Simulation summary

rSCAN predicts that a (0001) slab of trigonal MgAl2 [P-3m1] (21.5 Å thick layer) (remark: doubtful: it includes the strain energy of another functional's geometry) has a surface energy of 0.96 J/m².
HSE06 gives a 2D sheet of β-GaSe [P63/mmc] (layer count 2) a calculated band gap of 2.36 eV. When GaSe (P63/mmc) is measured, the band gap is 3.5 eV (film, doped, 1 layer, 77 K, scanning tunnelling spectroscopy).
PBEsol gives orthorhombic Au2PbP2 [Cmcm] a lattice constant a of 3.240 Å, a lattice constant b of 11.38 Å, a lattice constant c of 11.20 Å, a density of 10.67 g/cm³, a mean distance to the nearest neighbour of 2.388 Å and a mean distance from Pb to its 9 nearest neighbours of 3.202 Å. In experiments on Au2PbP2 (Cmcm), a = 3.236, b = 11.371, c = 11.218 Å (diffraction, on the paper's own axes).
PBEsol gives the neutral C vacancy (V(C)) (site 2 of 3) in rhombohedral Si7C3Ge4 [R3m] (42-atom host supercell, chemical potentials taken from the elemental phases) a formation energy of -0.62 eV.
PBEsol predicts that a sheet of Mo3SeS5 has a calculated band gap of 1.65 eV.
PBE gives orthorhombic TaNbN2 [Pmm2] a density of states within about 0.4 eV of the Fermi level of 0.088 states/eV per atom.
LDA predicts that In incorporated on the Si sublattice (In(Si)) in orthorhombic TiVSiGe [Pmm2] (dopant: In, 12.5%) has a density of states within about 0.4 eV of the Fermi level of 0.689 states/eV per atom.
PBE+D3(BJ) predicts that monoclinic CuGaI4 [C2/m] has a formation energy of -0.53 eV per atom.
PBE gives a neutral Fe-on-Lu antisite in LuFeGaO4 [R3m] (28-atom cell, from the pure elements) a formation energy of 6.11 eV.
mBJ gives rhombohedral Ge [R-3m] ((111) biaxial strain, ε_∥ = +1.6%) a calculated gap between filled and empty levels of 0.044 eV.
r2SCAN gives neutral interstitial H (H(i)) in tetragonal ScTaCo2 [P4/mmm] (32-site supercell) a density of states within about 0.4 eV of the Fermi level of 0.487 states/eV per atom, a spin polarisation near the Fermi level of 70.55 %, a net spin moment of the cell of 17.02 μB and a largest spin moment on one atom of 1.415 μB.
LDA gives a (11-20) slab of rhombohedral ScGaN2 [R-3m] (7.7 Å thick layer) an electron affinity of 3.45 eV.
PET-MAD-S 1.6 (machine-learned potential) gives orthorhombic AgCuPdSn [Pmn21] a shear modulus (Hill average) of 24.15 GPa, a Young's modulus (Hill average) of 67.36 GPa, a Poisson's ratio (Hill average) of 0.395, a longitudinal speed of sound in a polycrystal of 3.695 km/s, a transverse speed of sound in a polycrystal of 1.542 km/s and an elastic Debye temperature of 205.2 K.
PBEsol gives the (001) surface of NiSi [Pmmn] (18.7 Å film) a surface energy of 2.14 J/m².
PBEsol gives neutral interstitial Li (Li(i)) in orthorhombic CdHg2ZnS4 [Amm2] (32-site supercell) a largest shift of a host atom of 0.114 Å.
PET-OMat-S (machine-learned potential) gives the (100) surface of TiPtSi2 [Pmn21] (8.1 Å film) a surface energy of 1.13 J/m².